Simulation summary

* MoP2 (C2/m), +3.38% shear strain between [010] and [001]: PBE N(E) within ~0.2 eV of EF 0.241 states/eV per atom, total energy per atom referenced to zero strain 4.477 meV per atom, σ_shear 2.842 GPa
* CsCl-type RhIn: PBEsol N(E) within ~0.2 eV of EF 0.565 states/eV per atom, ⟨vF⟩ 4.038 10⁵ m/s
* ZrBaO2Cl2 (P4mm), at 8 gigapascals: PBEsol volume change -11.92 %
* InFeNiO4 (R3m): MACE-MPA-0 (machine-learned potential) (remark: without LO-TO splitting) highest optical phonon frequency at Γ 524 cm-1
* cobalt titanium tungsten oxide (Co2TiWO8) (Amm2), cell parameters taken from Co2ZrWO8: HSE06 net magnetization 0.7 Bohr magnetons per atom
* Cd3SSeTe (Cc): r2SCAN+rVV10 (remark: doubtful: it includes the strain energy of another functional's geometry) ΔE relative to the Cm ordered structure (71% unlike pairs) -0.443 meV per atom
* ruthenium cobalt silicide (RuCo2Si6) (P-3m1), ε_biax = +2% in the (11-20) plane: r²SCAN (remark: doubtful) total energy per atom referenced to zero strain 9.210 meV per atom
* Ni-Co-Al compound NiCoAl (F-43m), ε_biax = -2.25% in the (001) plane: EAM (force field) total energy per atom referenced to zero strain 5.931 meV per atom, ⟨σ∥⟩ (tension positive) -2.837 GPa
* Ag4Sb4Se7S (R3m): SevenNet-l3i5 (machine-learned potential) mean atomic volume 24 Å3/atom
* Mg2TiSnO6 (R3): LDA+U average electron effective mass 0.65 m_0
* Ca2SbPO6 (Fm-3m), at 8 gigapascals: PBE mean atomic volume 12 Å3/atom
* Li3Al (I4/mmm): PBEsol density ρ 1.175 g/cm^3, average nearest-neighbour interatomic distance 2.840 Å, lattice constant a 4.017 Å, lattice parameter c 8.371 Å, average nearest-neighbor distance at the 12-coordinate Li site 2.881 Å
* MoN (P63/mmc), -3% uniaxial strain along [0001]: PBE (remark: doubtful) total energy per atom referenced to zero strain 19.06 meV per atom
* potassium barium silicide (K2BaSi4) (Ima2), +2.4% strain applied along the [010] axis: PW91 calculated Eg 1.2 eV
* rock-salt ZnO (Fm-3m): rigid-ion Morse (force field) maximum zone-centre phonon frequency ω_max of the modelled cell 724.2 cm-1
* calcium yttrium scandium oxide (CaYScO4) (I4mm): mBJ average electron effective mass 0.82 m_0
* α-Ge: GFN1-xTB (tight binding) mean atomic volume 24 Å3/atom; vs measured: volume 22.64 Å³/atom (298 K, diffraction)
* vanadium molybdenum oxide (V3MoO6) (R3): r2SCAN+rVV10 (remark: doubtful: it includes the strain energy of another functional's geometry) E_f -2.5 eV per atom
* ordered Sn0.5Ge0.5 (P63/mmc), at 4.5 gigapascals: PBE Fermi-level density of states 0.496 states/eV per atom
* PbHgSTe (R3m): PET-OMat-S (machine-learned potential) mean atomic volume 36 Å3/atom
* nickel silicide (NiSi2) (I4/mcm), ε_biax = +1.6% in the (001) plane: LDA mean atomic volume 12 Å3/atom; vs measured: unstrained NiSi2 (Fm-3m): volume 13.17 Å³/atom (diffraction)
* SnSi7C8 (Cm), +4.5% shear strain between [001] and [010]: LDA average electron effective mass 0.34 m_0
* ordered CuI0.25Cl0.75 (P-43m), (111) in-plane biaxial strain of -3%, no out-of-plane cell relaxation: r²SCAN (remark: doubtful: the differences between the cells may be largely numerical noise or rounding) lowest ω_opt(Γ) (< 0 if imaginary) -49.77 cm-1
* chromium phosphide (CrP) (P63/mmc): LDA density ρ 5.899 g/cm^3, average nearest-neighbour interatomic distance 2.286 Å, lattice constant a 3.022 Å, lattice parameter c 5.908 Å, average nearest-neighbor distance at the 6-coordinate Cr site 2.286 Å; vs measured: CrP (Pnma): density 5.49 g/cm³ (theoretical density)